Calculated properties

| Crystal | Space group | Case | Functional | Remark | Result | experiment |
|---|---|---|---|---|---|---|
| YRh3Sn2 | P6mm | neutral Rh-on-Sn antisite, 36-atom cell | DFT-r2SCAN | - | mean outward shift of the defect site's first shell of neighbours 0.028 Å; largest shift of a host atom 0.222 Å | - |
| ordered MoAs0.5P0.5 | P-6m2, No. 187 | V(P)^0 defect, 36-atom cell, from the pure elements | DFT (LDA) | doubtful: it includes the strain energy of another functional's geometry | formation energy 4.1 eV | - |
| CoNiSi2Ti2 | Pmc2_1, No. 26 | Co(Ni)^0 defect, 24-atom cell | optB88-vdW | doubtful: the average over energy may be far from the value at the Fermi level itself, and can even change the other way | density of states within about 0.4 eV of the Fermi level 0.748 states/eV per atom | - |
| Ni2Ti2Zn3 | R-3m, No. 166 | (0001) surface, 12.4 Å film | DFT-PBEsol | - | density of states within about 0.2 eV of the Fermi level 0.635 states/eV per atom | - |
| S5Sc5Si | C2/m, No. 12 | Hf(Sc) defect (site 1 of 3), 1 in 20 | r2SCAN+SOC | doubtful: it includes the strain energy of another functional's geometry | substitution energy 0.8 eV | - |
| Au2Ge2Sr | Cmme, No. 67 | Al(Ge) defect (4-fold site), 1 in 12 | HSEsol | - | density of states within about 0.4 eV of the Fermi level 0.339 states/eV per atom | - |
| IrNiGe2Si2 | R-3m | neutral Ir vacancy, 24-atom cell, from the pure elements | DFT (LDA) | doubtful: it includes the strain energy of another functional's geometry | formation energy 1.7 eV | - |
| TaAs | P63/mmc | (10-10) surface, 17.3 Å film | DFT-r2SCAN | - | mean distance to the nearest neighbour 2.582 Å; distance between the film's outermost nuclei 16.77 Å; shortest distance between two atoms 2.486 Å | - |
| Zr2C | - | (001) film, about 9 Å thick, with Hf for the outermost Zr | DFT-r2SCAN | - | theoretical band gap 0.0 eV | - |
| Al3AsInN3 | Pm, No. 6 | Ge(As) defect, 1 in 4 | DFT-PBEsol | - | density of states within about 0.4 eV of the Fermi level 0.123 states/eV per atom | - |
| PdGa3Sn | P21/m | (010) surface, 7.8 Å film | r2SCAN+SOC | - | density of states within about 0.2 eV of the Fermi level 0.262 states/eV per atom | - |
| Mg5O6V | C2/m, No. 12 | - | LDA+U | - | largest spin moment on one atom 2.682 μB | - |
| FeRbS2 | Immm, No. 71 | Mg(Fe) defect, 1 in 8 | DFT (LDA) | - | net spin moment of the cell 4.072 μB; largest spin moment on one atom 3.232 μB | - |
| LaIrSn3 | - | (100) film, about 10 Å thick (on the ordered crystal's own axes), with Ge for the outermost Sn | DFT-HSE06 | - | work function 4.0 eV | - |
| AlIn2P3 | C222_1, No. 20 | P(Al)^0 defect, 24-atom cell, from the pure elements | r2SCAN+D3(BJ) | doubtful: it includes the strain energy of another functional's geometry | formation energy 3.5 eV | - |
| Co7Pd | P-6m2, No. 187 | V(Co)^0 defect (site 2 of 3), 24-atom cell, Co-rich | DFT-PBEsol | - | formation energy 1.8 eV | - |
| Sn6PbGeSi4 | C222 | - | DFT (LDA) | - | formation energy 0.2 eV/atom | - |
| NaPSe3 | C2/m, No. 12 | (010) surface, 15.3 Å film | optB88-vdW | - | theoretical smallest direct gap 1.487 eV | - |
| ordered Zr0.5Ti0.5Sb | P2_1, No. 4 | - | DFT-PBEsol | - | density of states within about 0.2 eV of the Fermi level 0.491 states/eV per atom; shear modulus (Hill average) 63.48 GPa; Young's modulus (Hill average) 160.7 GPa; Poisson's ratio (Hill average) 0.266; longitudinal speed of sound in a polycrystal 5.090 km/s; transverse speed of sound in a polycrystal 2.874 km/s | - |
| B4CaV | P6/mmm, No. 191 | Mn(V) defect, 1 in 4 | PBEsol+DMFT | - | largest lasting moment of a d shell in the paramagnet 0.558 μB; largest instantaneous moment of a d shell 2.073 μB | - |
| CdCl2SSn | Cmcm, No. 63 | - | MS-B86bl | doubtful: it includes the strain energy of another functional's geometry | formation energy -0.7 eV/atom | - |
| HoCu2Si2 | I4/mmm | - | DFT-PBEsol | - | lattice constant a 3.924 Å; lattice constant c 9.883 Å; density 7.601 g/cm³; mean distance to the nearest neighbour 2.478 Å; shortest distance between two atoms 2.334 Å | a = 3.952, c = 9.971 Å (293 K, neutron powder diffraction) |
| CoFe3Ta4V4 | P4/nbm, No. 125 | - | DFT-r2SCAN | - | formation energy 0.1 eV/atom | - |
| BaBi3 | Pm-3m, No. 221 | (311) surface, 4.6 Å film | DFT-r2SCAN | - | surface energy 0.4 J/m2 | - |